As measured, undoped CsPbCO3F (P-6m2) has an optical gap of 4.15 eV (at an unstated temperature, by UV-visible diffuse reflectance). r2SCAN0 predicts that Si substituting for C in CsPbCO3F (space group P-6m2) (1 in 6) (remark: doubtful: the cell's symmetry or starting geometry may have kept it from a lower structure) has a theoretical widest gap near the Fermi level of 5.907 eV and a theoretical gap between filled and empty levels of 5.907 eV.